Simulation summary

We ran MEAM (force field) on Pt2Cu3 intermetallic (space group R-3m, rhombohedral) and found that its stiffness matrix element C44 is 41.04 GPa, its Poisson's ratio (Voigt–Reuss–Hill average) is 0.371, its polycrystalline longitudinal elastic wave velocity vl is 4.244 km/s, its aggregate shear-wave velocity VS is 1.922 km/s and its elastic Debye temperature θD is 271.1 K.

When Ca3Ga2O6 (space group I4/mmm) is calculated with MS-PBEl, the orientationally averaged effective hole mass (harmonic average) is 1.096 m0.

We ran r2SCAN on InGa2AsSb2 (space group Imm2, orthorhombic) (+1.5% [001] uniaxial strain) (remark: without LO-TO splitting) and found that its highest optical phonon frequency at Γ is 229 cm⁻¹.

When AlLaSn intermetallic (space group P6_3/mmc, hexagonal) is calculated with r²SCAN+SOC (remark: doubtful), the density of states within about 0.2 eV of the Fermi energy is 0.226 states/eV per atom.

When ZrHfZn intermetallic (space group I4mm, tetragonal) is calculated with PET-MAD-S 1.6 (machine-learned potential) (remark: without LO-TO splitting), the highest optical phonon frequency at Γ is 182 cm⁻¹.

We ran PBEsol on Al4Re3MnY2C2 (space group Fmmm, orthorhombic) (constrained to the Y2MnFe3Al4C2 lattice) and found that its density of states within about 0.4 eV of the Fermi energy is 0.505 states/eV per atom, its spin polarisation near the Fermi level is -2.69 % and its largest atomic spin magnetic moment is 0.917 Bohr magnetons.

We ran MGGAC on Mg2Cd3ZnSe6 (magnesium cadmium zinc selenide) (space group C222, orthorhombic) and found that its orientationally averaged effective hole mass (harmonic average) is 0.479 m0.

We ran r2SCAN on Co4HfNbSi4 (cobalt hafnium niobium silicide) (space group Cmmm, orthorhombic) (+2.4% [100] uniaxial strain) and found that its softest optical mode frequency at q = 0 (negative if unstable) is 113.6 cm⁻¹.

We ran PET-OMAD-S (machine-learned potential) on Cr3Si-type Nb3Si (+3% biaxial (001) strain at constant perpendicular cell length) and found that its strain energy per atom is 32.50 meV per atom and its mean in-plane normal stress in the tension-positive convention is 10.05 GPa.

When ScInS2 (scandium indium sulfide) (space group R3m, rhombohedral) is calculated with PET-OMAD-S (machine-learned potential), the stiffness matrix element C44 is 21.99 GPa, the Poisson's ratio (Voigt–Reuss–Hill average) is 0.270, the polycrystalline longitudinal elastic wave velocity vl is 4.485 km/s, the aggregate shear-wave velocity VS is 2.517 km/s and the elastic Debye temperature θD is 299.8 K.

We ran PET-OMat-S (machine-learned potential) on CaSrGe2Se4 (space group P2/m, monoclinic) ((001) in-plane biaxial strain of +2.4%) and found that its strain energy per atom is 7.372 meV per atom and its mean in-plane normal stress in the tension-positive convention is 1.820 GPa.

We ran PBEsol on CaLaIr (space group I4mm) (on the lattice of CaLaNi) and found that its free-carrier plasma energy averaged over all directions is 2.733 eV, its in-plane Drude plasma frequency is 3.220 eV, its direction-averaged ρλ is 29.54 10⁻¹⁶ Ω m² and its ρλ figure of merit for basal-plane transport is 22.59 10⁻¹⁶ Ω m².

We ran PBEsol on Li2O (lithium oxide) (space group Fm-3m, cubic) (remark: without LO-TO splitting) and found that its highest optical phonon frequency at Γ is 535 cm⁻¹. In the lab, Li2O (Fm-3m) shows a highest zone-centre phonon of 520 cm⁻¹ (antifluorite, powder, Raman spectroscopy).

When MoIrPt8 intermetallic (space group P4/m, tetragonal) is calculated with r²SCAN+SOC, the density of states within about 0.4 eV of the Fermi energy is 0.920 states/eV per atom.

We ran HSE06 on MgSc2O4 (magnesium scandium oxide) (space group Fd-3m, cubic) and found that its computed band-gap energy is 5.69 eV.

When GaIn3Se3S (space group Cm, monoclinic) (+1.5% [001] uniaxial strain) is calculated with LDA, the strain energy per atom is 1.245 meV per atom and the applied uniaxial stress (σ > 0 for tension) is 1.006 GPa.

When MgZn2Se3 (magnesium zinc selenide) (space group Cmc2_1, orthorhombic) (constrained to the MgZn2S3 lattice) is calculated with r2SCAN, the computed band-gap energy is 3.15 eV.

When TiAu5 intermetallic (space group Cmmm, orthorhombic) (pressure: 20 GPa) is calculated with HSE06 (remark: without LO-TO splitting), the highest optical phonon frequency at Γ is 254 cm⁻¹.

We ran r2SCAN on LaAg2Al2 intermetallic (space group I4/mmm, tetragonal) (constrained to the LaAg2Sn2 lattice) and found that its density of states within about 0.2 eV of the Fermi energy is 0.796 states/eV per atom, its free-carrier plasma energy averaged over all directions is 4.790 eV, its in-plane Drude plasma frequency is 4.678 eV, its bare c-axis plasma frequency ωp,c is 5.007 eV, its direction-averaged ρλ is 12.22 10⁻¹⁶ Ω m² and its ρλ figure of merit for basal-plane transport is 12.39 10⁻¹⁶ Ω m².

We ran PBEsol on LaPtSi3 (lanthanum platinum silicide) (space group I4mm, tetragonal) (constrained to the LaPtGe3 lattice) (remark: without LO-TO splitting) and found that its highest optical phonon frequency at Γ is 332 cm⁻¹.

When Sr2Nb2S7 (space group Cmc21) is calculated with r2SCAN, the softest optical mode frequency at q = 0 (negative if unstable) is -87.57 cm⁻¹, the mean clamped-ion dielectric constant is 9.257 and the directionally averaged long-wavelength refractive index is 3.042.

We ran PET-OMAD-S (machine-learned potential) on cotunnite-type CaH2 (space group Pnma) and found that its average volume per atom is 11.4 Å³ per atom. As measured, it has a volume of 11.98 Å³/atom (diffraction).

When TiTa4 intermetallic (space group R-3m, rhombohedral) is calculated with r2SCAN (remark: without LO-TO splitting), the highest optical phonon frequency at Γ is 189 cm⁻¹.

We ran AM05 on ScTi5W2Zn4 intermetallic (space group I4/mmm, tetragonal) (remark: doubtful: it includes the strain energy of another functional's geometry) and found that its heat of formation is -0.17 eV per atom.

We ran r2SCAN on NbVAu2 intermetallic (space group P4/mmm, tetragonal) ((110) in-plane biaxial strain of +0.75%) and found that its relative change in the (110) interplanar spacing is -1.042 %.

We ran r2SCAN on InGa3As4 (space group I-42m) (at 6 GPa) and found that its softest optical mode frequency at q = 0 (negative if unstable) is 62.99 cm⁻¹.

When Z-phase CrNbN (+2% [001] uniaxial strain) is calculated with HSE06 (remark: without LO-TO splitting), the highest optical phonon frequency at Γ is 598 cm⁻¹.

We ran r2SCAN on MoNbCN (space group P-6m2, hexagonal) and found that its average volume per atom is 10.7 Å³ per atom.

When Hf2Sn3S10 (hafnium tin sulfide) (space group P-3m1, trigonal) is calculated with HSE06+D3(BJ), the computed band-gap energy is 1.96 eV.

When Al2ZnGeN4 (space group Pm, monoclinic) is calculated with PET-MAD-S 1.6+D3(BJ) (machine-learned potential) (remark: without LO-TO splitting), the highest optical phonon frequency at Γ is 832 cm⁻¹.

When BaLaCoSe4 (barium lanthanum cobalt selenide) (space group I4mm, tetragonal) is calculated with PBEsol, the density of states within about 0.2 eV of the Fermi energy is 0.539 states/eV per atom, the arithmetic mean of the Voigt and Reuss shear moduli is 20.84 GPa, the Hill Young's modulus EH is 55.54 GPa, the stiffness matrix element C11 is 86.05 GPa, the stiffness matrix element C12 is 46.94 GPa and the stiffness matrix element C13 is 38.49 GPa.

We ran HISS on GaIn3AsSb3 (space group R3m, rhombohedral) (remark: doubtful: the gap is so narrow that the bands may be inverted) and found that its average electron effective mass is 0.03 m0.